First-principles data

With DFT-r2SCAN, we obtain for Nb2BiCsO7 [Amm2, no. 38] a formation energy of -2.49 eV atom⁻¹.

With DFT-HSE06, we obtain for Li2BeSiO4 [C2221] a calculated band gap of 7.69 eV.

Calculations on Rh3Li2B2 [Pbam, no. 55] with DFT-PBE yield a net magnetic moment μ of 0.00 Bohr magnetons per atom.

With r²SCAN+rVV10, we obtain for Zr2BI2 [P-3m1, no. 164] a formation energy of -1.00 eV atom⁻¹.

With DFT-PBE, we obtain for NdLiOS [P4/nmm, no. 129] (remark: 4f moments left out) a net magnetic moment μ of 0.00 Bohr magnetons per atom.

With DFT-PBE, we obtain for chromium thiophosphate [C2/m, no. 12] a theoretical density of 2.39 g/cm³, an energy relative to competing phases of -12 meV/atom and a cohesive energy of 3.75 eV atom⁻¹. When CrPS4 (C2) is measured, the density is 2.88 g/cm³ (directly measured density).

With DFT-r2SCAN, we obtain for PtLa2Si2 [Immm, no. 71] a volume per atom of 23.1 Å³/atom.

Calculations on Li2SnSe3 [Imm2] with r²SCAN+rVV10 yield a volume per atom of 25.1 Å³/atom. Experimentally, Li2SnSe3 (Cc) has a volume of 25.08 Å³/atom (173 K, diffraction).

Calculations on MoVFeO7 [R-3, no. 148] with r²SCAN+U yield a calculated smallest direct gap of 1.01 eV.

Calculations on TiBeN2 [Pnma, no. 62] with r²SCANh yield a volume per atom of 8.8 Å³/atom.

With r²SCAN+U, we obtain for lithium nickel phosphate [Pc, no. 7] a net magnetic moment μ of 0.00 Bohr magnetons per atom.

With r²SCAN+rVV10, we obtain for PdK2C2 [Fddd, no. 70] a volume per atom of 23.5 Å³/atom.